formula, symmetry, system, measured, theory, remark, result
GaMg2, "P-62m, hexagonal", "Cd_Mg (next to 6 Ga and 6 Mg), site fraction 1/24", -, r²SCAN-L, -, substitution energy E_sub -0.04 eV
Sc4ZrPd5, P4/mmm, "Mg substituting for Sc (site 2 of 2), 12.5% Mg", -, PBEsol, -, density of states N(E) averaged over approximately E_F ± 0.4 eV 0.737 states/eV per atom
Ga4Se3S, "C2/m, monoclinic", "2D slab, layer count 2", -, r²SCAN+D3(BJ), -, avg. NN distance r_NN 2.406 Å; thickness excluding van der Waals radii 12.90 Å; mean layer spacing 8.076 Å
AlSc2YC, "P4/mmm, tetragonal", "Lu_Y, site fraction 1/8", -, HSE06, "doubtful: the average over energy may be far from the value at the Fermi level itself, and can even change the other way", density of states N(E) averaged over approximately E_F ± 0.4 eV 0.171 states/eV per atom
ZnCd3STe3(11-20), "R3m, rhombohedral", slab thickness = 4.4 Å, -, r2SCAN, -, calculated VBM–CBM gap 2.48 eV
MnCuAs, "P4/nmm, tetragonal", -, "MnCuAs (P4/nmm): a = 3.82, c = 6.318 Å (film, X-ray diffraction)", PBEsol, -, lattice parameter a 3.581 Å; c 6.348 Å
Zn2SnSiN4, I-4, "neutral Zn-on-Si antisite, 40-atom cell", -, BLYP+D3, "doubtful: the moment doesn't fit the electron count, so bands are partly filled on this k-mesh", total magnetic moment per cell 1.293 μB; highest spin moment of any atom 0.155 μB
Cu4Mg2Ca, "I4/mcm, tetragonal", -, -, HSE06, -, calculated VBM–CBM gap 0.00 eV
SnPdSe2, -, "(11-20)-oriented film, film thickness ~8 Å, plane indexed on the ordered lattice", -, PBEsol, -, density of states N(E) averaged over approximately E_F ± 0.2 eV 0.632 states/eV per atom
InYSe2, "R3m, rhombohedral", "In_Se[0] (3-fold site), supercell of 28 atoms", -, r2SCAN, doubtful: a label or description may not fit the structure that was computed, calculated largest E_g near the Fermi energy 0.444 eV
PtAu, Cmmm, "(100) surface, 9.7 Å film", -, EV93, doubtful, density of states N(E) averaged over approximately E_F ± 0.2 eV 0.734 states/eV per atom
TiZnLa2O6(010), "P21/c, monoclinic", slab thickness = 11.2 Å, "bulk TiZnLa2O6 (P21/c): band gap = 3.9 eV (powder, diffuse reflectance)", HSE06, -, calculated E_g^dir 4.767 eV